At the PBE+U level, TlPbCr2F9 [C2/c] shows a largest spin moment on one atom of 2.910 μB.
According to PET-OMAD-S (machine-learned potential), monoclinic Sc2InGaN4 [C2] has an energy relative to the Pmm2 order of 6.636 meV/atom.
At the PET-OMAD-S (machine-learned potential) level, trigonal WAlN2 [P3m1] shows a lowest optical phonon at the zone centre (negative if imaginary) of 280.4 cm⁻¹.
At the PBE level, VO2(B) [C2/m] shows a lattice constant a of 12.02 Å, a lattice constant b of 3.724 Å, a lattice constant c of 6.425 Å, a density of 4.004 g/cm³, a mean distance to the nearest neighbour of 1.815 Å and a β of the conventional cell of 106.9 °. When it is measured, a = 12.03, b = 3.69, c = 6.42 Å (powder, on the paper's own axes) and the density is 4.05 g/cm³ (VO2(B)).